{"formula": "CdZn5Se6", "sg": "P3m1, no. 156", "xc": "PW91", "theoretical min. direct gap [eV]": 0.885, "observed": "CdZn5Se6 (alloy, F-43m): band gap 2.43 eV (295 K, free-exciton photoluminescence)"}
{"formula": "ordered GeSe0.75Te0.25", "sg": "P4mm, no. 99", "xc": "rev-vdW-DF2", "theoretical E_gap [eV]": 0.4}